formula, space group, system, theory, remark, result, experiment
rhombohedral BiRu2AlO6, R3, "neutral Ru vacancy (site 2 of 2), 40-atom cell, from the pure elements", AM05, doubtful: it includes the strain energy of another functional's geometry, defect formation energy -1.47 eV, -
TaVSi, Pnma, "(001) surface, 15.7 Å film", DFT-LDA, -, WF 4.35 eV, -
TiCu3AgAl, Amm2, -, r2SCAN meta-GGA, -, average volume per atom 13.7 A^3/atom, -
tetragonal Hf2TaAu(110), P4/mmm, 11.8 Å film, SG4, doubtful: it includes the strain energy of another functional's geometry, γ_surf 2.11 J m-2, -
TiNb3, Fm-3m, "(110) surface, 13.8 Å film", r2SCAN meta-GGA, -, mean density of states in a window of roughly ±0.2 eV centred on EF 1.534 states/eV per atom, -
BaSr2Zn4, Immm, "(100) surface, 11.0 Å film", r2SCAN meta-GGA, -, mean density of states in a window of roughly ±0.2 eV centred on EF 0.904 states/eV per atom, -
6R-tantalum diselenide, R3m, "Cl on the Se site (site 2 of 4), 1 in 16", rVV10, -, substitutional energy -0.93 eV, -
trigonal ordered Ga0.5Al1.5NAs, P3m1, "neutral As vacancy (next to 4 Al), 32-atom cell", mBEEF, -, mean density of states in a window of roughly ±0.4 eV centred on EF 0.103 states/eV per atom, -
hexagonal Au2Ga2Sb, P63/mmc, -, PET-OMat-S (machine-learned potential), -, bulk modulus 74 GPa, -
triclinic Co2NiCu3Al6, P1, "Mg on the Cu site (site 2 of 3), 1 in 9", HSE12, -, mean density of states in a window of roughly ±0.4 eV centred on EF 0.159 states/eV per atom; spin polarisation in the vicinity of the Fermi level -12.80 %; maximum atom-resolved spin moment 1.571 μB, -
O1-nickel dioxide, -, "B on the O site, 1 in 18", PBEsol+SOC, -, calculated energy gap between occupied and unoccupied states 0.000 eV, -
monoclinic ordered W0.4Mo0.6S1.8Se0.2, Cm, -, rVV10, without LO-TO splitting, highest Γ-point phonon frequency 428 1/cm, -
tetragonal Zr4WGe3, I4/mcm, -, DFT (PBEsol), -, bulk modulus 157 GPa, -
antifluorite Mg2Ge, Fm-3m, "Cr substituting for Mg, 1 in 32", r²SCAN+rVV10, -, total magnetization of the cell 4 μB; maximum atom-resolved spin moment 3.916 μB, -
monoclinic CrPS4 (chromium thiophosphate), C2/m, -, vdW-DF-C09, -, maximum atom-resolved spin moment 2.943 μB, "ordered moment = 2.8 μB (for Cr, 3 K, neutron powder diffraction)"
rhombohedral Co4NiAl3, R3m, -, EAM (force field), -, lowest zone-centre optic mode frequency (negative when imaginary) 56.85 1/cm, -
rhombohedral AgBr3(10-10), R-3m, 12.1 Å film, DFT (PBEsol), -, γ_surf 0.09 J m-2, -
monoclinic K2SnBr4(100), C2/m, 6.2 Å film, N12, -, calculated smallest valence-to-conduction band gap at the same k-point 3.029 eV, -
orthorhombic HgZn2S3, Pmm2, "neutral S vacancy (site 3 of 4), 48-atom cell", WC, -, calculated largest gap near EF 1.449 eV; calculated energy gap between occupied and unoccupied states 1.449 eV, -
tetragonal Li2BaAs2(100), I4/mmm, 9.0 Å film, HSE06 hybrid DFT, -, ionization energy 3.09 eV, -
L12 TiIr3, -, -, HSE12s, -, mean density of states in a window of roughly ±0.4 eV centred on EF 0.495 states/eV per atom, -
tetragonal TiNbSi2As2, P4mm, "neutral Nb-on-Ti antisite, 24-atom cell, from the pure elements", SevenNet-l3i5 (machine-learned potential), -, defect formation energy 0.17 eV, -
RhGaSe3, P21/m, "sheet, 3 layers", HSE06+D3, -, ionization energy 6.06 eV, -
LiAlSe2, I-42d, -, DFT (PBEsol), -, ΔHf -1.06 eV per atom, -
monoclinic InSbS, C2/m, "2D sheet, 2 layers", rVV10, -, electron affinity 4.16 eV, -
tetragonal Hf2NbC3(001), I4/mmm, 20.4 Å film, DFT-LDA, doubtful: it includes the strain energy of another functional's geometry, γ_surf 2.07 J m-2, -
tetragonal In5Ga2As7, I-4m2, "neutral Ga-on-In antisite (site 1 of 3), 28-atom cell, from the pure elements", SOGGA, doubtful: it includes the strain energy of another functional's geometry, defect formation energy -0.13 eV, -
tetragonal Hf4CuSi, P4/mcc, "Nb on the Hf site, 1 in 16", r²SCAN+D3(BJ), -, substitutional energy 0.12 eV, -
monoclinic Cd3SnPb2As3Sb3, Cm, -, vdW-DF3-opt1, -, mean density of states in a window of roughly ±0.4 eV centred on EF 0.184 states/eV per atom, -
monoclinic CuMnBiSe3(001), P21/m, 16.5 Å film, HSE06 hybrid DFT, not the ground state, calculated band gap 0.81 eV, -
monoclinic Li3H3N2, Pm, "O on the N site (4-fold site), 1 in 8", r2SCAN meta-GGA, -, substitutional energy -0.01 eV, -
Sc6Ru5Ag, Immm, "(001) surface, 20.2 Å film", WC, -, WF 3.67 eV, -